## tetragonal LaAlO3 in I4/mcm
r2SCAN meta-GGA results
remark: doubtful: it includes the strain energy of another functional's geometry
E_form: -3.7 eV per atom
measured: La2Al2O6 (R-3c): formation enthalpy -3588 kJ/mol (298 K)

## cinnabar HgTe
DFT (PBEsol) results
isotropic shear modulus μ (Hill approximation): 14.76 GPa
polycrystalline Young's modulus (Hill): 38.34 GPa
single-crystal elastic constant C11: 47.94 GPa
single-crystal elastic constant C12: 16.65 GPa
single-crystal elastic constant C13: 26.04 GPa
single-crystal elastic constant C33: 56.29 GPa
measured: HgTe (F-43m): shear modulus 14.7 GPa, Young's modulus 39.4 GPa (290 K, Hill average from single-crystal stiffnesses)

## trigonal YAl3B2N6 in P3m1
DFT (PBEsol) results
hole eff. mass (directional harmonic avg.): 0.763 m0

## hexagonal Co4NiGe in P-6m2, pressure: 7.5 GPa
DFT (PBEsol) results
DOS within ~0.2 eV of E_F: 1.281 states/eV per atom
spin polarization P close to the Fermi level: -62.12 %
largest local magnetic moment (spin contribution): 1.440 μB

## monoclinic TiTaNbN3 in C2/c
r2SCAN meta-GGA results
DOS within ~0.4 eV of E_F: 0.347 states/eV per atom
ΔE vs. Imm2 order: -13.19 meV atom⁻¹

## CoCu in P-6m2
DFT (PBE) results
volume per atom: 11 Å³ per atom

## monoclinic FeTi2S2Se2 in C2/m, pressure: 5 GPa
r2SCAN+rVV10 results
DOS within ~0.2 eV of E_F: 0.487 states/eV per atom

## monoclinic Li3AuH4O4 in Cm
DFT (PBEsol) results
volumetric mass density: 4.463 g/cm^3
average nearest-neighbor distance: 1.327 Å
lattice constant a: 10.56 Å
unit cell dimension b: 6.529 Å
unit cell dimension c: 3.084 Å
cell angle beta (conventional cell): 90.16 deg

## rhombohedral Hg5Sn in R32, +3% [0001] uniaxial strain, lateral dimensions fixed
DFT (PBE) results
DOS within ~0.2 eV of E_F: 0.357 states/eV per atom

## WMoS4, sheet, +1.5% biaxial strain in its plane
DFT (PBE) results
average nearest-neighbor distance: 2.424 Å
distance between the outermost atomic planes: 3.104 Å
shortest center-to-vertex distance in the Mo coordination polyhedron: 2.427 Å
longest Mo bond length in the first coordination shell: 2.434 Å

## trigonal Cu2GaAlO4 in P-3m1, (0001) biaxial strain, ε = +1%
DFT (PBEsol) results
energy relative to the unstrained structure: 1.757 meV atom⁻¹
average in-plane normal stress (+ tensile, − compressive): 2.980 GPa

## Ta4VC5 in C2/m
DFT (PBE) results
E_form: -0.6 eV per atom

## cubic SnSi3C4 in P-43m, uniaxial strain ε = -0.8% along [111]
HSE06@PBE results
computed direct band gap: 2.513 eV

## hexagonal Pd2BiAs in P-6m2
LAK results
remark: doubtful: it relaxed to a cell whose proportions differ from the given one's by over 8%
volume per atom: 22 Å³ per atom

## SnZnSe2, atomically thin sheet
PBEsol+D3(BJ) results
remark: doubtful
electron affinity: 4.1 eV

## trigonal CoAl2 in P-3m1
EAM (force field) results
volume per atom: 13 Å³ per atom

## trigonal CdHgSSe in P3m1, (0001) biaxial strain, ε = -1%
MACE-MPA-0 (machine-learned potential) results
lowest zone-center optical phonon frequency (negative if imaginary): 30.42 cm^-1

## monoclinic WTeMo2O12 in Cm, (001) biaxial strain, ε = -1%
DFT (PBEsol) results
volume per atom: 14 Å³ per atom

## zinc-blende ZnS, (001) biaxial strain, ε = -1.2%
PET-OMat-S (machine-learned potential) results
volume per atom: 20 Å³ per atom
measured: unstrained ZnS (F-43m): volume 19.84 Å³/atom (diffraction)

## orthorhombic Sr2ZnS3 in Pnma, (001) biaxial strain, ε = -2.4%
PET-OMAD-S (machine-learned potential) results
energy relative to the unstrained structure: 8.963 meV atom⁻¹
average in-plane normal stress (+ tensile, − compressive): -2.724 GPa

## hexagonal BAs in P63/mmc, (0001) plane strained biaxially by +1%, remaining dimensions unchanged
r2SCAN+rVV10 results
remark: doubtful: the gap is so narrow that the bands may be crossed or inverted
computed direct band gap: 0.215 eV
measured: unstrained BAs (zinc blende, F-43m): smallest direct gap 4.12 eV (300 K, spectroscopic ellipsometry)

## TiCoNiAl in P4mm
PW91 results
DOS within ~0.2 eV of E_F: 0.816 states/eV per atom
mean Fermi speed: 2.604 10⁵ m/s
spin polarization P close to the Fermi level: 6.74 %
largest local magnetic moment (spin contribution): 0.656 μB

## rhombohedral In2GaAlO6 in R3
DFT (PBE) results
remark: doubtful
hole eff. mass (directional harmonic avg.): 1.944 m0

## trigonal PtRu5 in P-3m1
DFT (PBEsol) results
DOS within ~0.2 eV of E_F: 1.026 states/eV per atom